GaNbO4 [Pnc2] / r2SCAN / harmonic mean of the directional hole effective masses 2.153 mₑ / relative total energy (C2/m phase taken as zero) 22.56 meV atom⁻¹
Bi4Se4IBr2Cl [Cm, monoclinic] / HSE06+D3(BJ) / theoretical band gap 1.74 eV
GaAlS3 [Cc, monoclinic] / PET-OMAD-S (machine-learned potential) / GH 25.24 GPa / VRH-averaged elastic modulus E 60.22 GPa / Poisson's ratio (Hill) 0.193 / longitudinal wave velocity of the polycrystalline aggregate 4.696 km s⁻¹ / polycrystalline transverse sound velocity 2.897 km s⁻¹ / Debye temperature ΘD from the average sound velocity 343.2 K
A15 V3Au [Pm-3n], -2.4% biaxial strain in the (001) plane / MACE-MPA-0 (machine-learned potential) / lowest zone-centre optic mode frequency (negative when imaginary) 71.30 cm-1
RuPdAlGa [Pmmm, orthorhombic] / HSE06 (remark: doubtful: it includes the strain energy of another functional's geometry) / heat of formation -0.87 eV/atom
MgCd3TeS3 [Cm, monoclinic] / PBEsol / harmonic mean of the directional hole effective masses 0.328 mₑ / GH 16.20 GPa / VRH-averaged elastic modulus E 44.16 GPa / Γ-point frequency of the computational cell's topmost phonon branch 334.6 cm-1 / energy relative to the composition-weighted average of MgCd3Te4 and MgCd3S4 in their I-42m forms 21.83 meV atom⁻¹ / Poisson's ratio (Hill) 0.363
Ba4H4At3Cl [I4mm, tetragonal] / SCAN+rVV10 / volume 28.9 A^3/atom
MnTlAl2 [I4/mmm, tetragonal] / PBEsol (remark: not the ground state) / C12 77.72 GPa / C13 37.66 GPa / C33 140.7 GPa / C44 16.81 GPa / highest spin moment of any atom 2.567 μ_B / Poisson's ratio (Hill) 0.340
La2Ru2GeSi [P4mm, tetragonal] / HSE06 / theoretical band gap 0.00 eV
HfNiSi [I4/mmm, tetragonal] / MACE-MPA-0 (machine-learned potential) / C44 93.67 GPa / Poisson's ratio (Hill) 0.270 / longitudinal wave velocity of the polycrystalline aggregate 5.251 km s⁻¹ / polycrystalline transverse sound velocity 2.949 km s⁻¹ / Debye temperature ΘD from the average sound velocity 396.5 K
WMoNi2 [Pm] / PBEsol (remark: without LO-TO splitting) / highest Γ-point phonon frequency 285 cm-1
Pb2FeO2F2 [I4/mmm] / HSE03 (remark: without LO-TO splitting) / highest Γ-point phonon frequency 447 cm-1
CsLiCd3O4 [Cm, monoclinic] / TASK / harmonic mean of the directional hole effective masses 1.273 mₑ
AuHg2GaS4 [I-42m, tetragonal] / PBEsol / heat of formation -0.29 eV/atom
LiScO2 [I41/amd, tetragonal] / r2SCAN / theoretical density 3.419 g/cm³ / average nearest-neighbor distance 2.104 Å / lattice constant a 4.192 Å / unit-cell parameter c 9.277 Å / mean bond length between the Sc site and its 6 nearest neighbours 2.113 Å [observed: a = 4.182, c = 9.318 Å (powder)]
PbSnO3 [R-3, rhombohedral], at 3 gigapascals / HSEsol / theoretical lowest direct bandgap 4.106 eV [observed: PbSnO3 (Fd-3m) at ambient pressure: band gap = 2.8 eV (powder, UV-vis diffuse reflectance)]
AgAuS [P21/m, monoclinic], under biaxial strain of -2% in the (100) plane / HSE06+D3(BJ) / theoretical band gap 0.63 eV
wurtzite BeS [P63mc, hexagonal], at 4 gigapascals / LDA / theoretical lowest direct bandgap 5.017 eV
La2CuGa [Pmm2, orthorhombic] / WC / DOS within ~0.2 eV of EF 0.728 states/eV per atom / average band velocity magnitude at EF 2.989 10⁵ m/s
SnSi5 [P3m1] / PBEsol (remark: without LO-TO splitting) / highest Γ-point phonon frequency 481 cm-1
K2InH5 [P4/mmm, tetragonal] / LDA (VWN) / harmonic mean of the directional hole effective masses 0.625 mₑ
defect stannite ZnGa2Se4 / N12 (remark: doubtful) / ε(0) 10.5
Ca2HfVSb4 [P2/m] / rVV10 / net magnetic moment μ 0.20 μB/atom
BaN2 [C2/c, monoclinic] / HSE06 / heat of formation -0.40 eV/atom [observed: formation enthalpy = -41 kcal/mol (298 K)]
Li3LaBi2 [P-3m1, trigonal] / LAK / volume 25.8 A^3/atom [observed: volume = 24.06 Å³/atom (200 K, diffraction)]
LuScN2 [Cmmm, orthorhombic] / PBEsol / DOS within ~0.4 eV of EF 0.053 states/eV per atom / GH 158.2 GPa / VRH-averaged elastic modulus E 374.4 GPa / Poisson's ratio (Hill) 0.183 / longitudinal wave velocity of the polycrystalline aggregate 6.921 km s⁻¹ / polycrystalline transverse sound velocity 4.309 km s⁻¹
MoRu3Co2 [P-6m2, hexagonal] / rMS-RPBEl / net magnetic moment μ 0.48 μB/atom
Ag10SiGe [Imm2] / AM05 / volume 16.6 A^3/atom
β-ZrSi, under biaxial strain of +2% in the (010) plane / HISS (remark: doubtful) / average band velocity magnitude at EF 5.084 10⁵ m/s
LiBaSb [P4/nmm] / PET-MAD-S 1.6 (machine-learned potential) / GH 20.81 GPa / VRH-averaged elastic modulus E 51.05 GPa / C11 61.96 GPa / C12 15.00 GPa / C13 19.58 GPa / C33 48.61 GPa
CdPbTe2 [R3m, rhombohedral] / MACE-MPA-0 (machine-learned potential) / heat of formation -0.36 eV/atom
SrCa2Te3 [Immm, orthorhombic] / MS0 / volume 34.8 A^3/atom